Computed values

Calculations on Mg2MnWO6 in R3 with r2SCAN+U yield an incompressibility of 148 GPa.
Calculations on Fe13Ir3 in P4/mmm with r2SCAN yield a shear modulus μ of 93 GPa and an elastic modulus of 242 GPa.
Calculations on IrSn2 in Fm-3m with r2SCAN yield a mass density of 11.06 g/cm³, an E_compound − E_competing phases of -45 meV atom⁻¹, an energy of cohesion of 4.85 eV atom⁻¹ and a DOS at EF of 0.40 per eV per atom.
Calculations on WC-type ZrSe with r2SCAN+rVV10 yield an atomic volume of 19.9 Å^3/atom.
When SeO3 (tetragonal, P-421c) is measured, the density is 3.44 g/cm³ (298 K). With r2SCAN+rVV10, we obtain for SeO3 in Ama2 a mass density of 3.72 g/cm³, an E_compound − E_competing phases of 190 meV atom⁻¹ and an energy of cohesion of 3.20 eV atom⁻¹.
With r2SCAN, we obtain for Hf3ZrC2 in R-3m a total magnetic moment per atom of 0.00 μB per atom.
With r2SCAN+rVV10, we obtain for a (016) slab of MnSb2F12 in P-1 an E_surf of 0.23 J/m2.
Calculations on ZrTaN in P4/nmm with PBEsol yield an atomic volume of 14.2 Å^3/atom.
With HSE06, we obtain for NaCaPO4 in Cmcm a calculated band gap of 6.66 eV.
Calculations on HfTa2C3 in Immm with r2SCAN yield an atomic volume of 11.5 Å^3/atom.
Calculations on Lu2Sn2O7 in Fd-3m with DD-r2SCANH with spin-orbit coupling yield an excess of the smallest direct bandgap over the fundamental bandgap at the DD-r2SCANH level of 0.00 eV.
Calculations on FeZrF6 in P-1 with r2SCAN+U yield a formation energy from the elements of -3.47 eV atom⁻¹.
Calculations on a (01-12) slab of 2H-PbI2 with r2SCAN+rVV10 yield an E_surf of 0.20 J/m2.
Calculations on PrMgRh in Pnma with r2SCAN+rVV10 yield a formation energy from the elements of -0.56 eV atom⁻¹.
With HSE06 with spin-orbit coupling, we obtain for Ca5Al2Sb6 in Pbam an offset of the lowest direct bandgap above the fundamental bandgap (HSE06 hybrid functional with spin–orbit interaction) of 0.00 eV and a decrease in the HSE06 bandgap on including SOC of 0.08 eV.
With r2SCAN, we obtain for HfTa2B6 in P6/mmm a calculated band gap of 0.00 eV.
Calculations on CuV4O11 in Cm with HSE06 yield an atomic volume of 12.0 Å^3/atom.
Experiment gives CeN (Fm-3m) a bulk modulus of 135.2 GPa (powder, angle-dispersive synchrotron XRD in diamond anvil cell). Calculations on NaCl-type CeN with LDA yield an incompressibility of 178 GPa.
With r2SCAN, we obtain for Ti5B6 in Cmmm an atomic volume of 10.0 Å^3/atom.
Calculations on Sc5SbS4 in Immm with derived from r2SCAN and from the RPA on the volume (on r2SCAN's orbitals) yield a relative contraction on going to the RPA of 0.9 %.
Calculations on NiIn5 in Pmma with r2SCAN yield a mass density of 7.87 g/cm³, an energy of cohesion of 2.84 eV atom⁻¹ and a DOS at EF of 0.36 per eV per atom.
With r2SCAN+U, we obtain for GeMoO4 in I4_1md a total magnetic moment per atom of 0.33 μB per atom.
Calculations on RbBiO2 in C2/c with r2SCAN yield a mass density of 6.34 g/cm³, an E_compound − E_competing phases of -27 meV atom⁻¹ and an energy of cohesion of 3.64 eV atom⁻¹.
With r2SCAN+rVV10, we obtain for LaBi in Fm-3m a shear modulus μ of 31 GPa and an elastic modulus of 77.7 GPa.
With r2SCAN, we obtain for a (0001) slab of FeTa4S8 in P6_3/mmc an E_surf of 0.48 J/m2.
Calculations on Ti2Ta3B6 in Amm2 with r2SCAN yield a formation energy from the elements of -0.96 eV atom⁻¹.
With r2SCAN, we obtain for Ba6Ca7H26 in C2/m an atomic volume of 16.0 Å^3/atom.
With r2SCAN+U, we obtain for FeIrO4 in I41md a mass density of 8.17 g/cm³, an E_compound − E_competing phases of 8 meV atom⁻¹ and a DOS at EF of 0.16 per eV per atom.
With diffusion Monte Carlo on cohesion (with LDA's fixed nodes), we obtain for Li2CdGeO4 in Pmn2_1 an atomisation energy per atom calculated with diffusion QMC of 4.37 eV atom⁻¹.
With HSE06, we obtain for pyrochlore Y2Mn2O7 a calculated band gap of 2.78 eV.
With r2SCAN+U, we obtain for Li3CrO4 in P2_12_12_1 an incompressibility of 67 GPa.
Calculations on W3Mn20C6 in R-3m with r2SCAN+DMFT at 600 K with a fixed double counting yield a spectral weight on magnetic ions normalised to the total at the poorer edge of the DMFT energy gap, assigned 0 if there is no gap or a broad band sets it of 0.00 %.